ScSbSeTe2 (space group C2/m)
functional: r2SCAN+D3(BJ)
volume: 30.0 Å³ per atom

CaMg7O8 (space group P3m1, no. 156)
functional: r²SCAN
volume: 12.4 Å³ per atom

Sb2GaN2As (space group P3m1, no. 156)
functional: PET-OMat-S (machine-learned potential)
volume: 19.5 Å³ per atom

KAgF2 (space group R-3m, no. 166)
functional: r2SCAN+D4+SOC
volume: 20.6 Å³ per atom

Co2PtNiAlSi (space group I212121, no. 24)
functional: SG4
volume: 13.2 Å³ per atom

In4GaAs3Sb2 (space group R3m, no. 160), at 1.5 GPa
functional: N12
volume: 28.8 Å³ per atom

BaCaMg2In2 (space group P-3m1, no. 164)
functional: r2SCAN-L
volume: 30.9 Å³ per atom

SrZnO2 (strontium zinc oxide) (space group P3121, no. 152)
functional: r²SCAN
volume: 15.2 Å³ per atom
experimental value: SrZnO2 (Pnma): volume = 13.90 Å³/atom (diffraction)

MgZnSe2 (space group R3m), -3% biaxial strain in the (0001) plane
functional: optPBE-vdW
volume: 24.4 Å³ per atom

3R-molybdenum disulfide (space group R3m, no. 160), +3% uniaxial strain along [11-20]
functional: GFN1-xTB (tight binding)
remark: doubtful: it relaxed to a cell whose proportions differ from the given one's by over 8%
volume: 18.1 Å³ per atom
experimental value: unstrained MoS2 (R3m): volume = 17.68 Å³/atom (diffraction)

TiWVC3 (space group P3m1, no. 156)
functional: PET-OMAD-S (machine-learned potential)
volume: 9.6 Å³ per atom

Ag3Si (space group Pmm2, no. 25)
functional: HSE06
volume: 17.0 Å³ per atom

LaAuTe (space group P4/nmm)
functional: PET-OMat-S (machine-learned potential)
volume: 29.4 Å³ per atom

ordered Ge0.75Sn0.25C (space group Pm, no. 6)
functional: PET-OMAD-S (machine-learned potential)
volume: 13.9 Å³ per atom

Y2Ir3Cu (space group R-3m)
functional: r²SCAN
volume: 17.4 Å³ per atom

LaCN2F (space group Cmcm, no. 63)
functional: PET-OMAD-S (machine-learned potential)
volume: 13.3 Å³ per atom

ZnSb2 (space group Pna21, no. 33)
functional: HSE06
volume: 31.5 Å³ per atom

InP (indium phosphide)
functional: GFN1-xTB (tight binding)
volume: 26.7 Å³ per atom
experimental value: volume = 25.03 Å³/atom (diffraction)

NaZnCdGaO4 (space group I-4, no. 82)
functional: vdW-DF3-opt2
volume: 13.5 Å³ per atom

Te4As3PSe2 (space group Cm, no. 8)
functional: rVV10
volume: 27.6 Å³ per atom

Pd4Pt (space group Fmmm, no. 69)
functional: EAM (force field)
volume: 14.7 Å³ per atom

Ru5Cu3 (space group Amm2, no. 38)
functional: r2SCAN+SOC
volume: 12.9 Å³ per atom

MgRh2Ga (space group Fm-3m, no. 225)
functional: r2SCAN+SOC
volume: 13.9 Å³ per atom

Na2TlPO4 (space group I-42m, no. 121)
functional: SevenNet-l3i5+D3(BJ) (machine-learned potential)
volume: 14.7 Å³ per atom

AlW2C2 (space group Immm)
functional: PBEsol
volume: 11.4 Å³ per atom

La2Rh4ZnGe3 (space group P-4m2, no. 115)
functional: r²SCAN
volume: 18.5 Å³ per atom

MgAuZn2 (space group P4/mmm)
functional: HSE06
volume: 16.4 Å³ per atom

CdGaSbTe (space group R3m, no. 160)
functional: LDA
volume: 30.2 Å³ per atom

IrGe2 (space group Pnnm, no. 58)
functional: GAM
volume: 17.9 Å³ per atom

In2GaNSb2 (space group P3m1, no. 156)
functional: PBE0-1/3+SOC
volume: 25.5 Å³ per atom

La2Rh (space group Fm-3m, no. 225)
functional: PBEsol
volume: 28.2 Å³ per atom

scheelite lanthanum niobate, -3% uniaxial strain along [001]
functional: SOGGA
volume: 13.4 Å³ per atom
experimental value: unstrained LaNbO4 (C2/c): volume = 13.85 Å³/atom (diffraction)